formula; space group; case; method; remark; result; observed
ZrN; P63/mmc; started as P63/mmc; DFT (PBEsol); -; mean atomic volume 11.7 Å3/atom; ZrN (Fm-3m): volume 11.99 Å³/atom (diffraction)
SnIn₂Ag₄Sb; Pmm2; at 1.5 GPa; DFT (PBE); -; "distance from Sn to its farthest first-shell neighbor 3.326 Å; change in cell volume -2.489 %"; -
La₂NCl₃; Ibam; -; DFT (PBE); -; mean atomic volume 25.3 Å3/atom; -
double perovskite MoNiBa₂O₆; -; at 4 GPa; DFT (PBE); -; "lattice parameter along the a axis 8.040 Å; calculated density 6.713 g/cm3; ⟨d_NN⟩ 2.131 Å; average of the 6 shortest interatomic distances from the Ni site 2.086 Å"; MoNiBa2O6 (Fm-3m) at ambient pressure: a = 8.041 Å (295 K, neutron powder diffraction)
Al₃BP₃Sb; P3m1; -; PET-OMat-S (machine-learned potential); -; minimum optical phonon frequency ω_min at the Γ point (imaginary modes negative) 57.82 cm^-1; -
Ta₂O₅; Pmmn; -0.5% biaxial strain in the (010) plane; DFT (PBEsol); -; reciprocal of the direction-averaged inverse hole effective mass 2.094 m_0; -
MgTm; Pm-3m; -; DFT (r2SCAN); -; magnetic moment per atom 0.75 μB/atom; -
WNbS₂Se₂; -; atomically thin sheet; DFT (PBE); doubtful; work function Φ 5.32 eV; -
HgCdTe₂; P-4m2; -; B3LYP; -; theoretical lowest direct bandgap 0.873 eV; -
Sn₂SbVO₆; Amm2; -; rev-vdW-DF2; -; formation energy per atom -1.71 eV per atom; -
PtPdNi2Ge4; Pm; -; PET-OMat-S (machine-learned potential); -; minimum optical phonon frequency ω_min at the Γ point (imaginary modes negative) 70.77 cm^-1; -
PtSr₄O₆; R-3c; -; DFT (PBEsol); -; "lattice parameter along the a axis 9.696 Å; c-axis lattice parameter 11.86 Å; calculated density 6.619 g/cm3; ⟨d_NN⟩ 2.239 Å; minimum distance from Sr to its nearest neighbors 2.450 Å; distance from Sr to its farthest first-shell neighbor 2.746 Å"; a = 9.748, c = 11.879 Å (K4CdCl6 type)
Al₂AsSb; P-4m2; -1% uniaxial strain along [110]; hybrid DFT (HSE06); -; theoretical lowest direct bandgap 1.407 eV; -
LaCl₃; -; atomically thin sheet; hybrid DFT (HSE06); -; theoretical bandgap energy 6.66 eV; -
wurtzite InAs; P6₃mc; at 3 GPa; GFN1-xTB (tight binding); -; mean atomic volume 26.7 Å3/atom; InAs (F-43m) at ambient pressure: volume 27.79 Å³/atom (diffraction)
Ni₄EuBaP₄; C2/m; +2.4% biaxial strain in the (100) plane; DFT (PBEsol); -; mean atomic volume 16.6 Å3/atom; -
ZnSiN₂; R3m; -; PET-MAD-S 1.6+D3(BJ) (machine-learned potential); -; formation energy per atom -0.74 eV per atom; -
TaLiO₃; R-3c; -; DFT (PBEsol); -; reciprocal of the direction-averaged inverse hole effective mass 1.700 m_0; -
cubic LaH₂; -; -; DFT (PBE); -; mean atomic volume 15.1 Å3/atom; volume 15.09 Å³/atom (diffraction)
ZrSnSe₂Te₂; -; atomically thin sheet; DFT (r2SCAN); doubtful; density of states within about 0.2 eV of the Fermi energy 0.156 states/eV per atom; -
MoMgO₃; Cmcm; -; MACE-MPA-0 (machine-learned potential); doubtful: it relaxed to a cell whose proportions differ from the given one's by over 8%; minimum optical phonon frequency ω_min at the Γ point (imaginary modes negative) -191.0 cm^-1; -
As₄P₃Br₃; -; atomically thin sheet; revTPSS; doubtful; ionization potential (IP) 5.47 eV; -
TiHfZrSr₃O₉; Amm2; +1.5% biaxial strain in the (100) plane; DFT-LDA; -; "reciprocal of the direction-averaged inverse hole effective mass 1.374 m_0; elastic strain energy 6.287 meV/atom; average in-plane stress (tensile positive) 5.255 GPa"; -
ZrTaC2; P4/mmm; +6.75% shear strain between [001] and [110]; PET-OMAD-S (machine-learned potential); -; "elastic strain energy 23.14 meV/atom; shearing stress (τ) 10.03 GPa"; -